First-principles data

| Formula | Symmetry | System | Theory | Remark | Computed band gap [eV] | measured |
|---|---|---|---|---|---|---|
| Cs2TiCl3Br3 | R3m | at 4.5 GPa | HSE06 | - | 2.52 | - |
| GaAl3N4 | P-43m | +1.8% shear strain between [001] and [110] | GW (G₀W₀@PBEsol) | - | 4.73 | Al0.75Ga0.25N (alloy, wurtzite, P63mc): band gap = 5.25 eV (film, 300 K, deep-UV photoluminescence) |
| 2H-niobium(IV) sulfide | - | in the NbSe₂ lattice | PBE+D3(BJ) | - | 0.00 | unstrained NbS2 (P63/mmc): band gap = 0 eV (a metal, no gap) |
| trigonal In₂SeS | P-3m1, trigonal | - | GW (G₀W₀@PBEsol) | - | 1.15 | - |
| hexagonal boron nitride | - | +3% [1-100] uniaxial strain | r2SCAN+rVV10 | - | 3.97 | unstrained BN (h-BN, P63/mmc): band gap = 6.1 eV |
| wurtzite InP | P63mc | - | HSE03 | - | 1.27 | InP (P63mc): band gap = 1.42 eV (nanostructure, 300 K, photoluminescence) |
| hexagonal germanium(IV) oxide | - | - | r2SCANh | - | 5.02 | band gap = 6.6 eV (hexagonal, quartz type) |
| monoclinic ZrGe₂SiO₈ | C2/m, monoclinic | - | r²SCAN | - | 3.18 | - |
| BiAsSe2Te | R3m | - | PBE0@PBE | - | 1.23 | - |
| rhombohedral TiPtSi₄ | R-3m, rhombohedral | - | PBE | - | 0.00 | - |
| rhombohedral BiSbSe₃ | R3m, rhombohedral | -1% [11-20] uniaxial strain | LDA | - | 0.00 | - |
| cubic aluminium arsenide | - | +4.5% strain along the [001] axis, no transverse cell relaxation | HSE06@PBE | doubtful: the step to a band edge, which was taken from another method's bands, may not hold here | 2.06 | unstrained AlAs (F-43m): band gap = 2.16 eV (298 K) |